According to DFT (r2SCAN), BeCd4Se3Te2 (space group Imm2) has a theoretical E_g^dir of 1.019 eV.

At the r2SCAN0 level, Mg2CdZn3Te6 (space group P3m1) shows a theoretical E_g^dir of 3.054 eV.

According to GW (G₀W₀@HSE06), ordered In0.25Al0.75P (space group P-4m2) (at a pressure of 2 GPa) has a theoretical E_g^dir of 2.564 eV.

At the HSE12 level, InAl5N4P2 (space group R3) shows a theoretical E_g^dir of 3.138 eV.

According to hybrid DFT (HSE06), ordered Mg0.4Hg0.2Zn0.4Se (space group I-4m2) has a theoretical E_g^dir of 1.901 eV.

According to PBEsol0, SnS2 (space group R-3m) (+4.5% uniaxial strain along [1-100]) has a theoretical E_g^dir of 2.972 eV. Measurements on unstrained SnS2 (CdI2 type (C6), P-3m1) find a smallest direct gap of 2.88 eV (direct transition, optical absorption).

According to HSEsol, scandium orthovanadate (space group P2/c) (at a pressure of 6 GPa) has a theoretical E_g^dir of 3.570 eV. When ScVO4 (I41/amd) at ambient pressure is measured, the optical gap is 3.49 eV (77 K, lowest band of the luminescence excitation spectrum).

According to PBE0, Ti2CN4 (space group P-3m1) (on the lattice of Hf2CN4) has a theoretical E_g^dir of 3.209 eV.

According to hybrid DFT (HSE06), orthorhombic beryllium silicon nitride (space group Pna21) ((001)-plane biaxial strain: +0.8%) has a theoretical E_g^dir of 6.708 eV.

At the r2SCANh+SOC level, Cs2Sn2BrCl5 (space group Cm) shows a theoretical E_g^dir of 3.511 eV.

At the PBEsol+D3 level, ordered InSe0.25S0.75 (space group Cm) ((100)-plane biaxial strain: +1%) shows a theoretical E_g^dir of 0.384 eV.

At the DFT (PBEsol) level, triclinic CaGe2O5 ((100)-plane biaxial strain: -2%) shows a theoretical E_g^dir of 3.004 eV.

According to SCAN0, Ga2AlNP2 (space group I-4m2) ((001)-plane biaxial strain: -3.6%) has a theoretical E_g^dir of 2.056 eV.

At the HSE06+D3(BJ) level, InGaTe2 (space group R3m) shows a theoretical E_g^dir of 1.047 eV.

According to DD-RSH-CAM+SOC, Ba2LaNbO6 (space group C2/m) (+2% strain along [010], no Poisson relaxation) has a theoretical E_g^dir of 5.789 eV.

At the hybrid DFT (HSE06) level, silicon monotelluride (space group Cmc21) shows a theoretical E_g^dir of 1.099 eV.